compound  symmetry  experiment  method  remark  result
Bi<sub>2</sub>OS<sub>2</sub>  P4/nmm  optical gap 0.99 eV (from a Tauc plot that assumes a direct transition, at an unstated temperature, by diffuse reflectance, on a powder), band gap 0.99 eV (tetragonal layered, CeOBiS2 type, powder, diffuse reflectance)  HSE06 hybrid DFT  -  theoretical min. direct gap 1.28 eV; theoretical E<sub>g</sub> (with SOC) 0.65 eV
SrCoRuO<sub>5</sub>  C2/c  -  HSE06 hybrid DFT  -  theoretical min. direct gap 2.12 eV; theoretical density 5.30 g/cm^3; E<sub>hull</sub> (compound itself excluded from the hull) 25 meV/atom
Mg<sub>2</sub>GaSbO<sub>6</sub>  R3  -  HSE06 hybrid DFT  -  theoretical min. direct gap 4.58 eV
MgSiO3  C2/c  MgSiO3 (enstatite, Pbca): band gap 8.8 eV (300 K, normal-incidence specular reflectance)  HSE06 hybrid DFT  -  theoretical min. direct gap 6.20 eV
Zn<sub>3</sub>In<sub>2</sub>Te<sub>6</sub>  R3  -  HSE06 hybrid DFT  -  theoretical min. direct gap 1.56 eV; theoretical E<sub>g</sub> (with SOC) 1.25 eV
Sr<sub>4</sub>Cr<sub>3</sub>O<sub>9</sub>  P3  -  HSE06 hybrid DFT  -  theoretical min. direct gap 1.38 eV
Na<sub>2</sub>Zn<sub>2</sub>W<sub>2</sub>O<sub>9</sub>  P-3c1  -  HSE06 hybrid DFT  -  theoretical min. direct gap 4.35 eV; theoretical E<sub>g</sub> (with SOC) 4.30 eV; theoretical density 6.35 g/cm^3; E<sub>hull</sub> (compound itself excluded from the hull) 22 meV/atom
cobalt blue (CoAl<sub>2</sub>O<sub>4</sub>)  -  density 4.37 g/cm³ (293 K); CoAl2O4 (Fd-3m): band gap 3.9 eV (powder, nanostructure, diffuse reflectance)  r2SCANh  -  theoretical min. direct gap 4.15 eV; theoretical density 4.46 g/cm^3; E<sub>hull</sub> (compound itself excluded from the hull) -52 meV/atom
monazite LaPO<sub>4</sub>  -  optical gap 8.0 eV (host exciton creation energy near 10 K), density 5.08 g/cm³ (monazite, calculated from cell)  HSE06 hybrid DFT  -  theoretical min. direct gap 7.60 eV; theoretical density 5.03 g/cm^3; E<sub>hull</sub> (compound itself excluded from the hull) -160 meV/atom
MgSeO<sub>3</sub>  Pnma  -  HSE06 hybrid DFT  -  theoretical min. direct gap 6.02 eV; theoretical E<sub>g</sub> (with SOC) 5.67 eV; theoretical density 4.41 g/cm^3; E<sub>hull</sub> (compound itself excluded from the hull) 59 meV/atom
La<sub>2</sub>MgTiO<sub>6</sub>  P2<sub>1</sub>/c  -  HSE06 hybrid DFT  -  theoretical min. direct gap 5.01 eV; theoretical E<sub>g</sub> (with SOC) 4.99 eV; theoretical density 6.09 g/cm^3; E<sub>hull</sub> (compound itself excluded from the hull) -7 meV/atom
pyrochlore Tb<sub>2</sub>Ti<sub>2</sub>O<sub>7</sub>  -  -  HSE06 hybrid DFT  4f levels left out  theoretical min. direct gap 4.52 eV
beta-As<sub>2</sub>Te<sub>3</sub>  -  As2Te3 (C2/m): band gap 1.0 eV (298 K)  r2SCAN+D4  -  theoretical min. direct gap 0.38 eV
AuScS<sub>2</sub>  R-3m  -  r2SCANh  -  theoretical min. direct gap 2.92 eV; theoretical density 5.59 g/cm^3; E<sub>hull</sub> (compound itself excluded from the hull) 21 meV/atom
NdP<sub>3</sub>O<sub>9</sub>·3H<sub>2</sub>O  P-6  -  HSE06 hybrid DFT  4f levels left out  theoretical min. direct gap 7.67 eV; theoretical E<sub>g</sub> (with SOC) 7.37 eV
CuSbTe<sub>2</sub>  Pnma  -  HSE06 hybrid DFT  -  theoretical min. direct gap 1.05 eV; theoretical E<sub>g</sub> (with SOC) 0.63 eV
BiAlTeO<sub>6</sub>  P-31c  -  HSE06 hybrid DFT  -  theoretical min. direct gap 4.00 eV
BaCu2SnS4  P3121  band gap 1.88 eV (UV-vis diffuse reflectance); BaCu2SnS4 (trigonal, P31): density 4.574 g/cm³ (single crystal, calculated from X-ray cell)  r2SCANh  -  theoretical min. direct gap 1.55 eV; theoretical E<sub>g</sub> (with SOC) 1.52 eV; theoretical density 4.58 g/cm^3; E<sub>hull</sub> (compound itself excluded from the hull) -36 meV/atom
ordered Cd<sub>0.25</sub>Zn<sub>0.75</sub>O  P3m1  Cd0.25Zn0.75O (alloy, P63mc): band gap 2.46 eV (film, near-band-edge luminescence)  r2SCAN meta-GGA  -  theoretical min. direct gap 0.59 eV
CuCd<sub>2</sub>GaTe<sub>4</sub>  I-42m  -  HSEsol  -  theoretical min. direct gap 1.34 eV; theoretical E<sub>g</sub> (with SOC) 1.07 eV; theoretical density 5.97 g/cm^3; E<sub>hull</sub> (compound itself excluded from the hull) 21 meV/atom
Bi<sub>3</sub>AuO<sub>6</sub>  P2/m  -  HSE06 hybrid DFT  -  theoretical min. direct gap 2.42 eV
KAgS  Pnma  -  HSE06 hybrid DFT  -  theoretical min. direct gap 3.24 eV; theoretical E<sub>g</sub> (with SOC) 3.18 eV
InNb<sub>3</sub>O<sub>9</sub>  P2<sub>1</sub>/m  -  HSE06 hybrid DFT  -  theoretical min. direct gap 4.13 eV
MgTi2O2(PO4)2  P21/c  band gap 3.37 eV (powder, diffuse reflectance)  HSE06 hybrid DFT  -  theoretical min. direct gap 5.20 eV